First-principles data

Q: What does GGA-PBE give for ScInN2 (R-3m) (at 2 GPa)?
A: The cell volume per atom is 12.2 Å^3/atom.

Task: estimate the GGA-PBEsol result for Ir4GeSi3 (R3) (on the lattice of Co4GeSi3) (remark: doubtful).
Answer: N(E) within ~0.2 eV of EF 0.069 states/eV per atom

Q: What does PET-OMat-S (machine-learned potential) give for PbSn4Se5 (I4/mmm, no. 139) (remark: without LO-TO splitting)?
A: The highest Γ-point phonon frequency is 140 cm⁻¹.

Q: What does optB88-vdW give for SnWS4 (Cm)?
A: The cell volume per atom is 21.9 Å^3/atom.

Task: estimate the PET-MAD-S 1.6 (machine-learned potential) result for ordered Mg0.5Zn0.5Se (P63mc, no. 186) (+3.6% biaxial strain parallel to (0001)).
Answer: cell volume per atom 25.7 Å^3/atom

Q: What does PBE+D3(BJ) give for ordered K0.5Li0.5SbF6 (R-3m, no. 166)?
A: The calculated E_gap is 5.08 eV.

Task: estimate the DFT-LDA result for TiMoGe2 (P-6m2, no. 187) (+2.4% biaxial strain parallel to (0001)).
Answer: calculated E_gap 0.00 eV

Task: estimate the DFT-LDA result for ScTaP2Cl2 (P2/m) (at 4 GPa).
Answer: N(E) within ~0.2 eV of EF 0.399 states/eV per atom

Task: estimate the HSE result for ordered InP0.375As0.625 (Pm, no. 6) (Pm configuration, 54% heteroatomic pairs).
Answer: calculated Eg^dir 0.744 eV

As measured, SiC (24-layer polytype, R3m) has a volume of 10.37 Å³/atom (diffraction).
Task: estimate the r²SCAN result for silicon carbide (SiC) (P-6m2, no. 187).
Answer: cell volume per atom 9.0 Å^3/atom

Task: estimate the GGA-PBEsol result for NaPdPSe4 (I4/mcm, no. 140) (-1.5% biaxial strain parallel to (100)).
Answer: cell volume per atom 25.4 Å^3/atom

Q: What does r²SCAN give for ordered Ba0.5Sr0.5TiO3 (Cm, no. 8) (sheared by +1.5% between the [100] and [010] axes)?
A: The E_strain is 0.246 meV atom⁻¹ and the shear component of the stress tensor is 0.514 GPa.

Experiment gives MgO (Fm-3m) a volume of 9.34 Å³/atom (296 K, diffraction).
Task: estimate the SevenNet-0+D3(BJ) (machine-learned potential) result for B3 magnesium oxide.
Answer: cell volume per atom 12.0 Å^3/atom

Q: What does GFN1-xTB (tight binding) give for zirconium disulfide (ZrS2) (P63/mmc, no. 194) (remark: doubtful: it relaxed to a cell whose proportions differ from the given one's by over 8%)?
A: The ΔE relative to Fm-3m is 196.6 meV atom⁻¹.

Task: estimate the PET-OMAD-S (machine-learned potential) result for InB4P5 (Cm, no. 8).
Answer: cell volume per atom 13.6 Å^3/atom

Task: estimate the DFT-LDA result for ReSSe (P63mc, no. 186).
Answer: DOS at EF 0.761 states/eV per atom

Task: estimate the LAK result for D022-TiGa3 (I4/mmm) (-0.8% biaxial strain in the (100) plane).
Answer: N(E) within ~0.2 eV of EF 0.317 states/eV per atom and mean Fermi speed 6.202 10⁵ m/s

Q: What does PBE+D3(BJ) give for ordered Ge0.5Si0.5O2 (P1, no. 1) (C2 configuration, 75% heteroatomic pairs)?
A: The ΔE relative to the P21 configuration is -1.031 meV atom⁻¹.

Task: estimate the r²SCAN result for magnesium tin nitride (MgSnN2) (P3m1, no. 156).
Answer: cell volume per atom 14.0 Å^3/atom

Q: What does MACE-MPA-0 (machine-learned potential) give for TiTaC (R3m, no. 160)?
A: The softest optical mode frequency at q = 0 (negative if unstable) is 164.7 cm⁻¹.

Task: estimate the GGA-PBE result for ordered Si0.5Ge0.5 (R-3m, no. 166).
Answer: density 3.806 g/cm³, average nearest-neighbor distance ⟨dNN⟩ 2.415 Å, unit-cell parameter a 3.960 Å, unit-cell edge length c 19.42 Å and ⟨dNN⟩ (Si site, 4-fold coordination) 2.410 Å

When SrHfO3 (Pnma) is measured, the band gap is 6.1 eV (film, spectroscopic ellipsometry).
Q: What does mBJ give for cubic perovskite strontium hafnate?
A: The calculated Eg^dir is 5.685 eV.

Task: estimate the r²SCAN result for ordered Mg0.5Zn0.5Sn2O5 (Amm2, no. 38) (remark: doubtful).
Answer: hole effective mass mh* harmonically averaged over directions 1.575 m_e

In the lab, unstrained Ga2O3 (α, corundum, R-3c) shows a band gap of 5.1 eV.
Q: What does HSE06@PBE give for alpha-gallium oxide (uniaxial ε_[0001] = +2%, ε⊥ = 0)?
A: The calculated E_gap is 4.19 eV.